BaCu4P2 (Cmmm) was studied in DFT-r2SCAN, where its modulus of rigidity (G) equals 32.8 GPa, its Young's modulus (Y) equals 85.9 GPa, its ν equals 0.31, its calculated density equals 6.21 g cm⁻³, its incompressibility K equals 75.8 GPa and its AU equals 1.4.
Within DFT-r2SCAN, triclinic Ga₃Zn₂Ag₃ (P1̄, No. 2) is found to have a modulus of rigidity (G) of 15.9 GPa, a Young's modulus (Y) of 44.2 GPa, a ν of 0.39, a calculated density of 8.26 g cm⁻³, an incompressibility K of 55.2 GPa and an AU of 5.9.
tetragonal PdCoY₂ (P4/mmm, No. 123) was studied in DFT-r2SCAN, where its modulus of rigidity (G) equals 42.4 GPa, its Young's modulus (Y) equals 109 GPa, its ν equals 0.29, its calculated density equals 6.95 g cm⁻³, its incompressibility K equals 86.3 GPa and its AU equals 0.10.
Within r²SCAN+rVV10, monoclinic SnAsSe₄ (C2/m, No. 12) is found to have a modulus of rigidity (G) of 16.2 GPa, a Young's modulus (Y) of 41.6 GPa, a ν of 0.28, a calculated density of 5.71 g cm⁻³, an incompressibility K of 23.3 GPa and an AU of 3.8.
Within r²SCAN+rVV10, monoclinic ZrGaCuTe₃ (P2₁/m, No. 11) is found to have a modulus of rigidity (G) of 19.8 GPa, a Young's modulus (Y) of 50.2 GPa, a ν of 0.27, a calculated density of 6.34 g cm⁻³, an incompressibility K of 35.6 GPa and an AU of 1.4.
Within DFT-r2SCAN, hexagonal Al₂RhZr₆ (P6̄2m, No. 189) is found to have a modulus of rigidity (G) of 56.5 GPa, a Young's modulus (Y) of 145 GPa, a ν of 0.28, a calculated density of 6.27 g cm⁻³, an incompressibility K of 111 GPa and an AU of 0.01.
Within DFT-r2SCAN, parkerite-type Bi₂Ni₃S₂ is found to have a modulus of rigidity (G) of 19.8 GPa, a Young's modulus (Y) of 54.0 GPa, a ν of 0.37, a calculated density of 8.48 g cm⁻³, an incompressibility K of 66.7 GPa and an AU of 0.87. When Bi2Ni3S2 (parkerite, Pmc21) is measured, the density is 8.4 g/cm³.
tetragonal NbLaSi (P4/nmm, No. 129) was studied in DFT-r2SCAN, where its modulus of rigidity (G) equals 34.9 GPa, its Young's modulus (Y) equals 89.8 GPa, its ν equals 0.29, its calculated density equals 6.15 g cm⁻³, its incompressibility K equals 66.7 GPa and its AU equals 1.4.
rhombohedral ordered Cs₀.₈Rb₀.₂H (R3̄m, No. 166) was studied in r²SCAN+rVV10, where its modulus of rigidity (G) equals 7.2 GPa, its Young's modulus (Y) equals 17.7 GPa, its ν equals 0.23, its calculated density equals 3.44 g cm⁻³, its incompressibility K equals 10.9 GPa and its AU equals 1.6.
L21 InAu₂Dy was studied in DFT-r2SCAN, where its modulus of rigidity (G) equals 24.1 GPa, its Young's modulus (Y) equals 67.2 GPa, its ν equals 0.39, its calculated density equals 13.4 g cm⁻³, its incompressibility K equals 104 GPa and its AU equals 1.3.
Within DFT-r2SCAN, orthorhombic Au₂AgCa₂ (Immm, No. 71) is found to have a modulus of rigidity (G) of 22.4 GPa, a Young's modulus (Y) of 59.9 GPa, a ν of 0.34, a calculated density of 8.23 g cm⁻³, an incompressibility K of 61.0 GPa and an AU of 0.65.
Within r²SCAN+rVV10, tetragonal CuInTe₂ (copper indium telluride) (I4̄2d, No. 122) is found to have a modulus of rigidity (G) of 21.7 GPa, a Young's modulus (Y) of 57.1 GPa, a ν of 0.32, a calculated density of 6.04 g cm⁻³, an incompressibility K of 52.1 GPa and an AU of 0.84. When it is measured, the Young's modulus is 64 GPa (chalcopyrite, ultrasound), the Poisson's ratio is 0.313, the density is 6.1 g/cm³ (chalcopyrite) and the bulk modulus is 45.4 GPa.
orthorhombic BiMn₄Sb₃ (Pmm2, No. 25) was studied in DFT-r2SCAN, where its modulus of rigidity (G) equals 31.7 GPa, its Young's modulus (Y) equals 78.9 GPa, its ν equals 0.25, its calculated density equals 7.39 g cm⁻³, its incompressibility K equals 50.0 GPa and its AU equals 0.57.
orthorhombic PtF₄ (platinum tetrafluoride) (Fdd2, No. 43) was studied in DFT-r2SCAN, where its modulus of rigidity (G) equals 20.0 GPa, its Young's modulus (Y) equals 51.9 GPa, its ν equals 0.29, its calculated density equals 7.07 g cm⁻³, its incompressibility K equals 36.0 GPa and its AU equals 1.5. As measured, it has a density of 7.08 g/cm³.
Within DFT-r2SCAN, orthorhombic Ru₃HfSc₂Si₃ (Amm2, No. 38) is found to have a modulus of rigidity (G) of 108 GPa, a Young's modulus (Y) of 270 GPa, a ν of 0.25, a calculated density of 7.85 g cm⁻³, an incompressibility K of 179 GPa and an AU of 0.50.
monoclinic FeMg₃O₄ (P2₁/m, No. 11) was studied in r²SCAN+U, where its modulus of rigidity (G) equals 96.6 GPa, its Young's modulus (Y) equals 242 GPa, its ν equals 0.25, its calculated density equals 4.19 g cm⁻³, its incompressibility K equals 158 GPa and its AU equals 0.36. Experimentally, FeMg3O4 (alloy, Fm-3m) has a bulk modulus of 162 GPa (X-ray diffraction in a diamond anvil cell at 300 K).
Within r²SCAN+U, Fe2HfF8 (I-42m) is found to have a modulus of rigidity (G) of 29.2 GPa, a Young's modulus (Y) of 81.1 GPa, a ν of 0.39, a calculated density of 5.65 g cm⁻³, an incompressibility K of 121 GPa and an AU of 2.5.
orthorhombic GaCoPr (Pnma, No. 62) was studied in DFT-r2SCAN, where its modulus of rigidity (G) equals 44.0 GPa, its Young's modulus (Y) equals 109 GPa, its ν equals 0.24, its calculated density equals 7.52 g cm⁻³, its incompressibility K equals 69.3 GPa and its AU equals 0.15.
monoclinic SnZr₄Sb₇ (Pm, No. 6) was studied in DFT-r2SCAN, where its modulus of rigidity (G) equals 58.4 GPa, its Young's modulus (Y) equals 144 GPa, its ν equals 0.24, its calculated density equals 7.65 g cm⁻³, its incompressibility K equals 90.8 GPa and its AU equals 0.17.
orthorhombic VScMgS₄ (Imma, No. 74) was studied in DFT-r2SCAN, where its modulus of rigidity (G) equals 28.6 GPa, its Young's modulus (Y) equals 76.6 GPa, its ν equals 0.34, its calculated density equals 2.88 g cm⁻³, its incompressibility K equals 78.8 GPa and its AU equals 0.83.
Within DFT-r2SCAN, monoclinic Rh₂NiB₂ (C2/c, No. 15) is found to have a modulus of rigidity (G) of 59.0 GPa, a Young's modulus (Y) of 163 GPa, a ν of 0.38, a calculated density of 9.52 g cm⁻³, an incompressibility K of 190 GPa and an AU of 6.8.
Y2Ni4GeP3 (P4mm) was studied in DFT-r2SCAN, where its modulus of rigidity (G) equals 83.7 GPa, its Young's modulus (Y) equals 211 GPa, its ν equals 0.26, its calculated density equals 6.67 g cm⁻³, its incompressibility K equals 148 GPa and its AU equals 0.24.
Within r²SCAN+rVV10, MgHg2S3 (Cmc21) is found to have a modulus of rigidity (G) of 15.4 GPa, a Young's modulus (Y) of 42.5 GPa, a ν of 0.38, a calculated density of 5.90 g cm⁻³, an incompressibility K of 60.8 GPa and an AU of 0.26.
Within r²SCAN+rVV10, monoclinic Sn₂Y₆TeSe₃ (C2/m, No. 12) is found to have a modulus of rigidity (G) of 41.7 GPa, a Young's modulus (Y) of 104 GPa, a ν of 0.25, a calculated density of 5.87 g cm⁻³, an incompressibility K of 68.8 GPa and an AU of 1.1.
Within DFT-r2SCAN, tetragonal BiIn₂Pt₈ (P4/mmm, No. 123) is found to have a modulus of rigidity (G) of 58.1 GPa, a Young's modulus (Y) of 158 GPa, a ν of 0.36, a calculated density of 17.3 g cm⁻³, an incompressibility K of 187 GPa and an AU of 0.45.
orthorhombic Ni₅SrP₃ (Cmcm, No. 63) was studied in DFT-r2SCAN, where its modulus of rigidity (G) equals 76.9 GPa, its Young's modulus (Y) equals 198 GPa, its ν equals 0.29, its calculated density equals 6.52 g cm⁻³, its incompressibility K equals 155 GPa and its AU equals 0.21.
Within DFT-r2SCAN, orthorhombic Rh₆Mg₅Sc (Cmmm, No. 65) is found to have a modulus of rigidity (G) of 66.0 GPa, a Young's modulus (Y) of 170 GPa, a ν of 0.28, a calculated density of 7.22 g cm⁻³, an incompressibility K of 131 GPa and an AU of 0.09.
monoclinic Y₄Te₃Se₂S₂ (C2/m, No. 12) was studied in r²SCAN+rVV10, where its modulus of rigidity (G) equals 25.3 GPa, its Young's modulus (Y) equals 65.5 GPa, its ν equals 0.29, its calculated density equals 5.08 g cm⁻³, its incompressibility K equals 52.9 GPa and its AU equals 0.89.
Within r²SCAN+rVV10, orthorhombic HoSI (Pmmn, No. 59) is found to have a modulus of rigidity (G) of 15.9 GPa, a Young's modulus (Y) of 38.6 GPa, a ν of 0.21, a calculated density of 5.37 g cm⁻³, an incompressibility K of 15.4 GPa and an AU of 3.0.
tetragonal BeMgS₂ (I4̄2d, No. 122) was studied in DFT-r2SCAN, where its modulus of rigidity (G) equals 36.0 GPa, its Young's modulus (Y) equals 93.2 GPa, its ν equals 0.30, its calculated density equals 2.23 g cm⁻³, its incompressibility K equals 75.3 GPa and its AU equals 0.93.
monoclinic NbZrLaN₃ (P2₁/m, No. 11) was studied in DFT-r2SCAN, where its modulus of rigidity (G) equals 117 GPa, its Young's modulus (Y) equals 298 GPa, its ν equals 0.27, its calculated density equals 7.53 g cm⁻³, its incompressibility K equals 217 GPa and its AU equals 0.25.
PrEr3S6 (P21/m) was studied in DFT-r2SCAN, where its modulus of rigidity (G) equals 38.5 GPa, its Young's modulus (Y) equals 99.5 GPa, its ν equals 0.29, its calculated density equals 5.95 g cm⁻³, its incompressibility K equals 79.1 GPa and its AU equals 0.22.